DFT results

FeLiPtTi (F-43m) was studied in DFT-PBEsol, where its density of states N(E) averaged over approximately EF ± 0.4 eV equals 1.003 states/eV per atom.

Within DFT-PBEsol, a neutral palladium vacancy (V_Pd) (4-fold site) in AgO2Pd (C2/m) (24-atom host supercell, chemical potentials taken from the elemental phases) (remark: doubtful) is found to have a defect formation enthalpy ΔHf of 1.75 eV.

Within HISS, Ga6Sr(1 0 1) surface (P4/nbm) (9.5 Å thick film) (remark: doubtful) is found to have a density of states N(E) averaged over approximately EF ± 0.2 eV of 0.289 states/eV per atom.

Substitutional oxygen on the carbon site (O_C) in AlCTi2 MAX phase (1-in-8 replacement) was studied in DFT-HSE06, where its ΔE_sub equals -3.14 eV.

HfMoNb2(1 1 0) surface (P4/mmm) (9.1 Å thick film) was studied in DFT-r2SCAN, where its workfunction equals 4.38 eV.

Al5Co2Cu2Ru (Amm2) was studied in DFT-HSE06, where its calculated VBM–CBM gap equals 0.00 eV.

Substitutional germanium on the phosphorus site (Ge_P) in H2MnO7P2 (C2/c) (1-in-8 replacement) was studied in r2SCAN+rVV10, where its net spin magnetic moment per cell equals 19 μB and its largest single-site spin moment (m_max) equals 4.316 μB.

Within DFT-r2SCAN, CoNi2Si4Ti2 (P3m1) is found to have a density of states N(E) averaged over approximately EF ± 0.4 eV of 0.316 states/eV per atom.

Within DFT-HSE06, substitutional silicon on the aluminum site (Si_Al) in AgAl3Ti2 (R-3m) (1-in-12 replacement) is found to have a density of states N(E) averaged over approximately EF ± 0.4 eV of 0.351 states/eV per atom, a spin polarisation near the Fermi level of -34.58 % and a largest single-site spin moment (m_max) of 1.058 μB.

A sheet of gray As (R-3m) (3 layers) was studied in HSEsol, where its calculated VBM–CBM gap equals 0.00 eV. Experiment gives bulk As (Cmce) a band gap of 0.29 eV (quoted from a scanning tunnelling study).

Within DFT-PBEsol, hcp Hf(0001) surface (12.5 Å thick film) is found to have a calculated VBM–CBM gap of 0.00 eV. Measurements on bulk Hf (hcp, P63/mmc) find a band gap of 0 eV (a metal, no gap).

Within DFT-r2SCAN, N substituting for O in cubic ReO3 (Pm-3m) (2.08% N) is found to have a density of states N(E) averaged over approximately EF ± 0.4 eV of 0.210 states/eV per atom.

Within r2SCAN+SOC, substitutional gold on the scandium site (Au_Sc) in CSc2 (P-3m1) (1-in-18 replacement) is found to have a density of states N(E) averaged over approximately EF ± 0.4 eV of 0.647 states/eV per atom.

CdHf11Si8 (I4/m) was studied in HISS, where its density of states N(E) averaged over approximately EF ± 0.4 eV equals 0.367 states/eV per atom.

F6KRb2Rh(1 1 0) surface (Fm-3m) (9.4 Å thick film) was studied in HISS, where its calculated VBM–CBM gap equals 5.47 eV.

Within r2SCAN+rVV10, Hf substituting for Ti in TiNi7 (Fm-3m) (1 in 4) (remark: doubtful: it includes the strain energy of another functional's geometry) is found to have a ΔE_sub of 0.22 eV.